HSE06@PBE gives zinc metastannate [R3c] (+3% isotropic strain within the (0001) plane) a computed direct band gap of 2.475 eV. Experiment gives unstrained ZnSnO3 (R3c) a band gap of 3.4 eV.

rev-vdW-DF2 gives niobium mononitride [I41md] an average volume per atom of 11.0 A^3/atom. In the lab, NbN (Fm-3m) shows a volume of 10.57 Å³/atom (diffraction).

GGA-PBEsol gives Ag3 Cs1 O2 [P-3m1] a conduction-band effective mass of 1.36 mₑ.

rev-vdW-DF2 predicts that NbWMo2Se8 [Pmm2] has a computed VBM–CBM gap of 0.00 eV.

GGA-PBE predicts that Cd1 Ni1 Tm4 [F-43m] has a cell parameter a of 13.31 Å. As measured, it has a = 13.31 Å (Guinier powder X-ray diffraction).

LDA gives Ba1 H4 Pb1 [P-6m2] an E_form of -0.12 eV/atom.

GFN1-xTB (tight binding) gives a 2D slab of ordered W0.5Mo0.5Se2 (uniaxially strained in-plane by +2.25%, normal to a shortest lattice vector, remaining dimensions unchanged) a computed VBM–CBM gap of 1.50 eV.

GGA-PBEsol predicts that ordered In0.5Ga0.5Sb [Ima2] (remark: doubtful: it includes the strain energy of another functional's geometry) has a total energy with respect to the P-4m2-ordered phase of 2.824 meV per atom.

GGA-PBEsol predicts that Br2 Cd3 Cl2 F2 [Fmmm] (ε_[010] = +1%, uniaxial) has a cell parameter a of 8.459 Å, a b of 10.68 Å, a c of 11.24 Å, a crystallographic density Dx of 3.964 g/cm^3, a mean nearest-neighbour (NN) spacing of 2.365 Å and a shortest bond length from F to its first coordination sphere of 2.115 Å.

GGA-PBE gives Ga2 In1 Lu1 O6 [P-3m1] (-3% isotropic strain within the (0001) plane) a computed direct band gap of 1.772 eV.

LDA predicts that ferroelectric orthorhombic zirconium dioxide (-1% isotropic strain within the (001) plane) has a computed VBM–CBM gap of 3.81 eV. In experiments on unstrained ZrO2 (phase not stated), the band gap is 5.8 eV.

vdW-DF-cx predicts that Co2 Ni1 Sn6 [P-3m1] has an E_form of -0.07 eV/atom.

GGA-PBEsol gives Ru2Ir5Co5 [P3m1] a density of states within about 0.4 eV of the Fermi energy of 1.179 states/eV per atom, a degree of spin polarisation around EF of -1.60 % and a max. atomic spin moment ms of 1.604 μB.

optB88-vdW predicts that SiC [P-6m2] has a density of states within about 0.2 eV of the Fermi energy of 0.281 states/eV per atom and an average band velocity magnitude at EF of 10.84 10⁵ m/s.

PET-MAD-S 1.6 (machine-learned potential) predicts that Al10 Co1 Ta1 [R-3] (-2.4% isotropic strain within the (0001) plane) has an energy relative to the unstrained structure of 11.04 meV per atom and an average in-plane normal stress (+ tensile, − compressive) of -5.297 GPa.

PW91 predicts that Cu3 Pd3 Sn2 [R3m] (keeping the Co3Cu3Sn2 lattice) has a computed VBM–CBM gap of 0.00 eV.